## erbium rhodium aluminum germanide (Er2RhAl4Ge2) (I4/mmm, no. 139)
r²SCAN results
shear modulus: 65 GPa
Young's modulus: 160 GPa

## CsHoSiS4 (P212121, no. 19)
r²SCAN results
remark: 4f moments left out
magnetic moment: 0.00 μB/atom

## indium selenide (In5Se) (C2/m, no. 12)
r2SCAN+rVV10 results
calculated band gap: 0.00 eV

## gadolinium molybdenum carbide (GdMoC2) (Pnma, no. 62)
r²SCAN results
remark: the magnetic order is undecided
largest atomic moment: 6.91 μB
magnetisation: 0.00 T
size of the spin polarisation at Fermi level: 0.00 %
lead of parallel spins over the best other order: -4 meV per magnetic atom

## silver mercury zinc oxide (AgHg8Zn7O16) (P-1, no. 2)
r2SCANh results
largest atomic moment: 0.47 μB
magnetisation: 0.00 T

## Ag2MgSiSe3S (Pc)
r²SCAN results
magnetic moment: 0.00 μB/atom

## CaPtZn intermetallic (Pnma, no. 62)
r²SCAN results
bulk modulus: 87 GPa

## ordered In2Se0.5S2.5 (Pmmn, no. 59)
HSE results
calculated band gap: 1.27 eV

## barium gallium aluminum oxide (BaGaAlO4) (C2, no. 5)
HSE results
magnetic moment: 0.00 μB/atom

## ordered Cd0.8Zn0.2S (I-4, no. 82)
NEVPT2 results
energy of Co²⁺'s ⁴T1(F) band: 0.733 eV
energy of Co²⁺'s ⁴T1(P) band: 2.29 eV

## zinc aluminum oxide (Zn2Al2O5) (R3m, no. 160)
r²SCAN results
depth of the self-trapped hole's level: 0.87 eV
hole self-trapping energy: 0.34 eV

## neodymium manganese chromium oxide (Nd8MnCr7O24) (P-1, no. 2)
r2SCAN+U results
formation energy: -3.12 eV/atom

## silver iridium sulfide (AgIrS2) (P21/m, no. 11)
HSE06 with spin-orbit coupling where it matters, at 300 K results
density-of-states mass of the holes in HSE06: 3.54 mₑ

## calcium zirconium oxide (Ca2ZrO4) (Pbam, no. 55), (1 1 0) surface
r²SCAN results
surface energy: 1.27 J/m2

## mullite-type Bi2Ga4O9, start: r²SCAN
GW (G0W0 from r2SCAN) results
calculated band gap: 4.82 eV
measured: band gap = 2.75 eV (powder)

## zinc indium sulfide (Zn5In2S8) (I-4m2, no. 119)
r²SCAN results
calculated band gap: 2.01 eV
measured: Zn5In2S8 (P3m1): band gap = 2.88 eV (powder, diffuse reflectance)